We ran HSE06 hybrid DFT on LuHOSe [P21/m] and found that its calculated lowest direct bandgap is 3.793 eV.
We ran SevenNet-0 (machine-learned potential) on V_{F} (q = 0) (site 2 of 3) in ZnInF₅ [C2/c, monoclinic] (28-atom host supercell, chemical potentials taken from the elemental phases) and found that its formation enthalpy is 3.27 eV.
When InTe [C2/m, monoclinic] is calculated with vdW-DF2, the bulk modulus K is 16 GPa. In the lab, InTe (I4/mcm) shows a bulk modulus of 28.7 GPa (high-pressure diffraction).
When HgZn₃SeTe₃ [R3m, rhombohedral] is calculated with DFT (PBEsol), the Hill-averaged shear modulus G_H is 20.43 GPa, the modulus of elasticity (Hill average) is 53.88 GPa, the single-crystal elastic constant C11 is 78.79 GPa, the single-crystal elastic constant C12 is 34.12 GPa and the single-crystal elastic constant C13 is 31.89 GPa.
When Ta₂NbRu [Fm3̄m, cubic] is calculated with DFT (PBEsol), the formation enthalpy is -0.27 eV per atom.
We ran PET-OMAD-S (machine-learned potential) on the (010) surface of Ti2GaSi3 [Amm2] (5.3 Å film) and found that its E_surf is 2.12 J/m².
We ran DFT (PBEsol) on SrCaAs2P4 [P1] and found that its volume is 21.9 Å3/atom.
When a neutral He interstitial in BaCuO2 [P3121] (36-atom cell, from the pure elements) is calculated with r2SCAN meta-GGA, the formation enthalpy is 0.54 eV.